First-principles data

SrH2 [P42/mnm] was studied in PET-MAD-S 1.6 (machine-learned potential), where its V/N equals 19.9 Å3/atom. Measurements on SrH2 (Pnma) find a volume of 14.93 Å³/atom (293 K, diffraction).
Within rev-vdW-DF2, manganese phosphorus triselenide [C2/m, No. 12] is found to have a formation energy per atom of -0.20 eV per atom.
Within BLYP, LiAg2Al [P4/mmm, No. 123] (+1% biaxial strain in the (001) plane) (remark: without LO-TO splitting) is found to have a highest optical phonon frequency at Γ of 307 1/cm.
indium bismuthide [Pmmn, No. 59] (-3% biaxial strain in the (001) plane) was studied in WC, where its DOS at EF equals 0.458 states/eV per atom.
Within AM05, cubic Ba2BiTaO6 [Fm-3m] (+3% uniaxial strain along [111], other dimensions held) is found to have a calculated minimum vertical band gap of 2.572 eV. As measured, Ba2BiTaO6 (R-3) has a band gap of 3.2 eV (film, 40 nm, optical absorption).
Within PET-OMAD-S (machine-learned potential), Mg2AgCd [Fm-3m, No. 225] (at 8 GPa) is found to have a V/N of 17.0 Å3/atom.
Within GGA-PBEsol, trivanadium silicide [Pm-3n, No. 223] (on the lattice of Cr3Si) is found to have a mean distance to the closest neighbouring atom of 2.302 Å and an average nearest-neighbor distance at the 14-coordinate V site of 2.598 Å.
Within revTPSS, hafnium silicate [Ima2, No. 46] (at 3 GPa) (remark: doubtful) is found to have a harmonic average of the effective mass of holes over crystal directions of 2.228 m_e.